Computed values

Compound, Space group, Case, Functional, Remark, Result, observed
V4GeSn3, #8, -, r²SCAN, -, V/N 19.9 Å^3/atom, -
InAuAlAs3, #8, using the InGaAlAs3 cell parameters, PBE+D3(BJ), -, average DOS within approximately ±0.2 eV of the Fermi level 0.523 states/eV per atom, -
BCT-ZnO, -, under 4.5 GPa, LDA, -, wavenumber of the lowest-lying optical phonon at the Brillouin zone centre (negative if imaginary) -25.53 cm⁻¹, -
In2Ga3AlP6, #156, -, PBEsol, -, B_0 77 GPa, -
GeSiN2O, #4, -0.75% biaxial strain parallel to (010), HSE06@PBE, -, theoretical E_g (direct) 5.535 eV, -
Ba2YInSe5, Cmc21, +0.5% biaxial strain in the (001) plane, PBEsol, -, harmonic mean of the directional hole effective masses 0.447 m₀; energy relative to the unstrained structure 0.252 meV/atom; average in-plane stress (tensile positive) 0.307 GPa, -
HfZrCo6B, #99, -2.4% biaxial strain parallel to (100), PET-OMat-S (machine-learned potential), -, V/N 11.7 Å^3/atom, -
AgI-IV, -, -, PBE+D3, -, wavenumber of the lowest-lying optical phonon at the Brillouin zone centre (negative if imaginary) 10.83 cm⁻¹, -
HfZrO4, #115, under 4 GPa, HSE06@PBE, -, theoretical energy band gap 6.27 eV, -
alpha-Sc, -, -, revPBE, -, average DOS within approximately ±0.2 eV of the Fermi level 2.071 states/eV per atom; Fermi velocity averaged over the Fermi surface 2.222 10⁵ m/s, -
PbSiSe3, R3m, -, rev-vdW-DF2, -, V/N 25.3 Å^3/atom, -
InS, #140, using the InSe cell parameters, PBEsol, -, mean nearest-neighbor separation 2.722 Å; average distance from the S site to its 2 nearest neighbors 2.508 Å, -
Zn4TeO7, #216, -, MACE-MPA-0 (machine-learned potential), -, B_0 116 GPa, -
PbTiO3, Amm2, -, RPBE, -, m_e* 1.10 m₀, -
TiTaMo2, #123, -, r²SCAN, -, V/N 16.3 Å^3/atom, -
YSc3InN5, Cmmm, -, revPBE, -, m_e* 0.30 m₀, -
Al7As4Sb3, #160, -, MACE-MPA-0+D3(BJ) (machine-learned potential), -, V/N 25.1 Å^3/atom, -
Bi4Sb2S9, -, sheet, PBE, -, theoretical E_g (direct) 0.899 eV, -
K4CuAlF8, C2/m, -1% biaxial strain in the (001) plane, PBEsol, -, V/N 15.4 Å^3/atom, -
MgAg4Cd2Sn, #166, -, MACE-MPA-0 (machine-learned potential), without LO-TO splitting, ω_max(Γ) 186 cm⁻¹, -
Sr4RhNbO8, C2/m, -, MACE-MPA-0 (machine-learned potential), without LO-TO splitting, ω_max(Γ) 735 cm⁻¹, -
TiPtSi, #62, +1% biaxial strain parallel to (001), PBEsol, -, theoretical energy band gap 0.00 eV, -
KLaNbRuO6, F-43m, -3% uniaxial strain along [111], PBEsol, -, unit cell dimension a 7.868 Å; density 6.390 g/cc; mean nearest-neighbor separation 2.114 Å; shortest Nb–neighbor distance in the first coordination shell 1.955 Å; d_max from Nb to its first coordination shell 1.968 Å; mean transverse normal strain 1.133 %, -
InGaO3, #161, using the BiGaO3 cell parameters, MACE-MPA-0 (machine-learned potential), -, B_0 74 GPa, -
Pb4SnSe5, #139, "+2.25% shear, axes [100] and [001]", LDA, -, mean nearest-neighbor separation 2.988 Å; shortest Sn–neighbor distance in the first coordination shell 2.946 Å; d_max from Sn to its first coordination shell 3.008 Å, -
Ge3N4, P31c, -, PET-MAD-S 1.6 (machine-learned potential), -, Hill-averaged shear modulus G_H 97.40 GPa; polycrystalline Young's modulus (Hill) 247.5 GPa; C11 311.9 GPa; C12 118.0 GPa; C13 104.8 GPa; C33 339.7 GPa, Ge3N4 (Fd-3m): shear modulus 188 GPa (laser ultrasonics)
BaCaSn2O6, #123, -, MACE-MPA-0 (machine-learned potential), -, C44 69.53 GPa; Hill-averaged Poisson ratio 0.262; longitudinal sound speed in the polycrystalline material 6.417 km s⁻¹; aggregate shear-wave velocity V_S 3.642 km s⁻¹; Debye temperature from elastic wave velocities 499.7 K, -
MoNi, #166, -, LDA, -, heat of formation 0.21 eV/atom, -
anatase TiO2, -, -2.25% uniaxial deformation along [001], PET-OMat-S (machine-learned potential), -, V/N 11.6 Å^3/atom, unstrained TiO2 (I41/amd): volume 11.17 Å³/atom (diffraction)
Cd4HgSe2Te3, #44, +0.5% biaxial strain parallel to (100), PBEsol, -, d_max from Hg to its first coordination shell 2.810 Å; relative change in the (100) interplanar spacing -0.477 %, -
MgZn5O6, #156, +3% uniaxial deformation along [1-100], PBEsol, -, m_e* 0.17 m₀, -
Ge4S2SeTe, #6, ordered Pm structure with 44% unlike-atom pairs, LDA, -, theoretical energy band gap 0.26 eV, -